In4Al3P6As (R3m), neutral P-on-In antisite defect (P_In) (site 2 of 4), 42-atom cell by hybrid DFT (HSE06) -> theoretical widest gap in the density of states around EF 0.617 eV, theoretical highest occupied to lowest unoccupied eigenvalue gap 0.617 eV
AgNCO (Cmcm), Cr atom occupying an Ag lattice site (Cr_Ag), 12.5% Cr by HSE06+D3(BJ) (remark: doubtful) -> theoretical widest gap in the density of states around EF 1.058 eV [observed: undoped AgNCO (Cmcm): optical gap = 4.0 eV (optical)]
Al2B5N7 (C2), Sn substituting for Al, 1 in 6 by DFT (PBEsol) -> theoretical widest gap in the density of states around EF 3.403 eV, theoretical highest occupied to lowest unoccupied eigenvalue gap 0.000 eV
TeSe2, nanosheet by HSEsol -> theoretical widest gap in the density of states around EF 2.002 eV, theoretical highest occupied to lowest unoccupied eigenvalue gap 2.002 eV